DFT results

Compound & Symmetry & System & Theory & Remark & Result & observed \\
\hline
AlCu & Pm-3m & - & SCAN & - & V/N 12.6 A^3/atom & AlCu (C2/m): volume = 14.03 Å³/atom (diffraction) \\
Mo3WS8 & Imm2 & +1.5% biaxial strain in the (010) plane & GFN1-xTB (tight binding) & doubtful: it relaxed to a cell whose proportions differ from the given one's by over 8% & V/N 18.0 A^3/atom & - \\
Pb2SSe & Imma & - & MACE-MPA-0 (machine-learned potential) & - & V/N 28.8 A^3/atom & - \\
SnSrTi2O6 & P4/mmm & - & WC & - & calculated min. direct gap 1.674 eV & - \\
GaInAsSb & R3m, rhombohedral & - & revPBE & - & V/N 31.1 A^3/atom & - \\
Zr$_{2}$Nb$_{3}$N$_{5}$ & R$\bar{3}$m, rhombohedral & - & r2SCAN meta-GGA & - & V/N 11.2 A^3/atom & - \\
InBiNi$_{2}$O$_{6}$ & R3, rhombohedral & - & DFT (PBEsol) & - & formation energy from the elements -1.07 eV per atom & - \\
Ge3Si3N8 & P-6 & +1.5% biaxial strain in the (0001) plane, other dimensions held & DFT (PBEsol) & - & calculated min. direct gap 2.581 eV & - \\
MoSTe & - & 2D sheet, isotropic in-plane strain of -2% & Stillinger-Weber (force field) & without LO-TO splitting & highest optical phonon frequency at Γ 487 1/cm & - \\
In$_{2}$AlSbAs$_{2}$ & Imm2, orthorhombic & - & DFT (PBEsol) & - & elastic Debye temperature θ$_{D}$ 252.2 K & - \\
Bi$_{2}$S$_{3}$ & - & 2D sheet, isotropic in-plane strain of +3.6% & HSE06@PBE & - & calculated min. direct gap 1.966 eV & - \\
γ-Si$_{3}$N$_{4}$ & Fd$\bar{3}$m, cubic & - & PBE+D3(BJ) & doubtful: it includes the strain energy of another functional's geometry & formation energy from the elements -1.13 eV per atom & formation enthalpy = -776 kJ/mol (powder, oxide melt drop solution calorimetry) \\
Ga$_{3}$Al$_{3}$N$_{4}$As$_{2}$ & Pmm2, orthorhombic & uniaxial strain ∥ [010]: -1% & PET-MAD-S 1.6 (machine-learned potential) & - & strain energy 0.619 meV/atom; tension-positive uniaxial stress -1.377 GPa & - \\
Ru$_{7}$Rh$_{3}$ & P$\bar{6}$m2, hexagonal & - & CHGNet 0.3.0 (machine-learned potential) & - & V/N 14.0 A^3/atom & - \\
Ga3AlP4 & Amm2 & +2% biaxial strain in the (001) plane, other dimensions held & PBEsol+D3 & - & directional harmonic mean hole mass ⟨1/m$_{h}$*⟩⁻¹ 0.207 m0 & - \\
spinel MgCr$_{2}$O$_{4}$ & - & 5 GPa & r2SCAN+rVV10 & - & bulk modulus K 221 GPa & MgCr2O4 (Fd-3m): bulk modulus = 189.6 GPa (with its pressure derivative fixed at 4, by X-ray diffraction, on a single crystal) \\
InP & - & uniaxial strain ∥ [111]: -2% & DFT (PBEsol) & - & frequency of the lowest Γ-point optical mode (negative values denote imaginary frequencies) 297.9 1/cm & - \\
Sc3TiN4 & Pm-3m & +1% uniaxial strain along [111] & r2SCAN meta-GGA & - & V/N 10.9 A^3/atom & - \\
ordered Ga$_{0.5}$Al$_{0.5}$N & P3m1, trigonal & uniaxial strain ∥ [11$\bar{2}$0]: -2.25% & DFT-LDA & - & frequency of the lowest Γ-point optical mode (negative values denote imaginary frequencies) 179.3 1/cm; mean clamped-ion dielectric constant 4.985; zero-frequency electronic refractive index (directional average) 2.233 & Ga0.5Al0.5N (alloy, P63mc): electronic permittivity = 4.4 (film, in the basal plane, infrared ellipsometry) \\
Sn$_{2}$PtTe$_{3}$S$_{2}$Se & P3m1, trigonal & - & r2SCAN+rVV10 & - & DOS at E$_{F}$ 0.282 states/eV per atom & - \\
ZnSiPBi & R3m, rhombohedral & - & DFT (PBE) & doubtful: the k-mesh, or the interpolation on it, may be too coarse & DOS at E$_{F}$ 0.666 states/eV per atom; mean Fermi speed 5.186 10⁵ m/s & - \\
NbW & R$\bar{3}$m, rhombohedral & - & PET-OMat-S (machine-learned potential) & - & V/N 17.6 A^3/atom & - \\
ScInN2 & R-3m & - & DFT (PBE) & - & directional harmonic mean hole mass ⟨1/m$_{h}$*⟩⁻¹ 0.414 m0 & - \\
Cu2TlSe2O10 & C2/m & - & DFT-LDA & - & calculated electronic band gap 0.00 eV & - \\
ordered Sn$_{0.1}$Si$_{0.9}$ & Cm, monoclinic & - & GFN1-xTB (tight binding) & - & V/N 22.7 A^3/atom & - \\
CuNb & Pm$\bar{3}$m, cubic & - & r2SCAN meta-GGA & - & mean Fermi speed 4.224 10⁵ m/s & - \\
Zn$_{2}$SnO$_{4}$ & Pbam, orthorhombic & +0.5% equibiaxial strain in (001) & r2SCAN meta-GGA & - & V/N 11.7 A^3/atom & - \\
Al$_{2}$NP & P3m1, trigonal & +1.2% equibiaxial strain in (0001) & DFT (PBEsol) & - & V/N 15.2 A^3/atom & - \\
ScGe$_{2}$SbS$_{5}$ & P3m1, trigonal & - & GLLB-SC & - & directional harmonic mean hole mass ⟨1/m$_{h}$*⟩⁻¹ 0.659 m0 & - \\
Ta2O5 & I4/mmm & at 10 GPa & DFT (PBEsol) & - & unit cell dimension a 5.195 angstrom; c-axis lattice parameter 9.080 angstrom; ρ$_{calc}$ 5.988 g/cm3; mean NN distance 1.864 angstrom; shortest O nearest-neighbour distance 1.831 angstrom; largest O–ligand distance in the first coordination shell 1.889 angstrom & Ta2O5 (α, tetragonal) at ambient pressure: density = 8.37 g/cm³ \\
PbSnAs$_{2}$ & R3m, rhombohedral & 4 GPa & PBE+D3(BJ) & - & unit cell dimension a 4.018 angstrom; c-axis lattice parameter 25.46 angstrom; ρ$_{calc}$ 6.658 g/cm3; mean NN distance 2.616 angstrom; shortest Pb nearest-neighbour distance 2.729 angstrom; largest Pb–ligand distance in the first coordination shell 2.729 angstrom & - \\
In$_{2}$GaAl$_{2}$P$_{5}$ & Imm2, orthorhombic & - & DFT (PBEsol) & doubtful & electron effective mass m* 0.38 m0 & - \\